Calculations on hexagonal Hf2 Zn6 Zr1 (space group P6/mmm) with r²SCAN yield a shear modulus of 77.4 GPa, a Young's modulus of 191 GPa, a Poisson ratio of 0.23, a density of 9.30 g/cm³, a hydrostatic bulk modulus of 120 GPa and a universal anisotropy index of 0.27.

Calculations on cubic Al1 Cu1 Pt1 Rh1 (space group F-43m) with r²SCAN yield a shear modulus of 80.2 GPa, a Young's modulus of 214 GPa, a Poisson ratio of 0.34, a density of 12.1 g/cm³, a hydrostatic bulk modulus of 217 GPa and a universal anisotropy index of 1.2.

With r²SCAN, we obtain for Ag3WO3F3 (space group R3) a shear modulus of 9.4 GPa, a Young's modulus of 26.7 GPa, a Poisson ratio of 0.42, a density of 7.25 g/cm³, a hydrostatic bulk modulus of 51.2 GPa and a universal anisotropy index of 2.1.

Calculations on hexagonal Ag6 Ca2 Sr1 (space group P6/mmm) with r²SCAN yield a shear modulus of 17.5 GPa, a Young's modulus of 46.5 GPa, a Poisson ratio of 0.33, a density of 6.16 g/cm³, a hydrostatic bulk modulus of 40.0 GPa and a universal anisotropy index of 0.58.

Calculations on TiTa2Ru3 (space group P4/mmm) with r²SCAN yield a shear modulus of 90.0 GPa, a Young's modulus of 242 GPa, a Poisson ratio of 0.34, a density of 12.9 g/cm³, a hydrostatic bulk modulus of 254 GPa and a universal anisotropy index of 0.17.

Calculations on hexagonal B1 Ni6 P2 (space group P-62m) with r²SCAN yield a shear modulus of 95.0 GPa, a Young's modulus of 251 GPa, a Poisson ratio of 0.32, a density of 7.86 g/cm³, a hydrostatic bulk modulus of 230 GPa and a universal anisotropy index of 0.47.

With r²SCAN, we obtain for NiPt4Ag (space group P4/mmm) a shear modulus of 76.0 GPa, a Young's modulus of 204 GPa, a Poisson ratio of 0.34, a density of 17.6 g/cm³, a hydrostatic bulk modulus of 218 GPa and a universal anisotropy index of 0.47.

With r²SCAN, we obtain for rhombohedral Tm (space group R-3m) a shear modulus of 31.8 GPa, a Young's modulus of 77.4 GPa, a Poisson ratio of 0.22, a density of 9.26 g/cm³, a hydrostatic bulk modulus of 45.3 GPa and a universal anisotropy index of 0.19. In the lab, Tm (P63/mmc) shows a Young's modulus of 74 GPa (CRC handbook value) and a density of 9.32 g/cm³. In the lab, Tm (hcp, P63/mmc) shows a shear modulus of 30.5 GPa (300 K) and a Poisson's ratio of 0.213. In the lab, Tm (hexagonal, P63/mmc) shows a bulk modulus of 44.5 GPa.

With r²SCAN, we obtain for orthorhombic Co1 Rh1 Zr2 (space group Pmn21) a shear modulus of 43.7 GPa, a Young's modulus of 119 GPa, a Poisson ratio of 0.36, a density of 8.27 g/cm³, a hydrostatic bulk modulus of 140 GPa and a universal anisotropy index of 0.52.

Calculations on VRuRhZn (space group F-43m) with r²SCAN yield a shear modulus of 109 GPa, a Young's modulus of 284 GPa, a Poisson ratio of 0.31, a density of 10 g/cm³, a hydrostatic bulk modulus of 244 GPa and a universal anisotropy index of 0.05.

With r²SCAN, we obtain for Sc2PS (space group R-3m) a shear modulus of 71.0 GPa, a Young's modulus of 173 GPa, a Poisson ratio of 0.22, a density of 3.47 g/cm³, a hydrostatic bulk modulus of 102 GPa and a universal anisotropy index of 0.35.

Calculations on La4GeSi3 (space group Cm) with r²SCAN yield a shear modulus of 43.0 GPa, a Young's modulus of 106 GPa, a Poisson ratio of 0.23, a density of 5.67 g/cm³, a hydrostatic bulk modulus of 63.7 GPa and a universal anisotropy index of 0.53.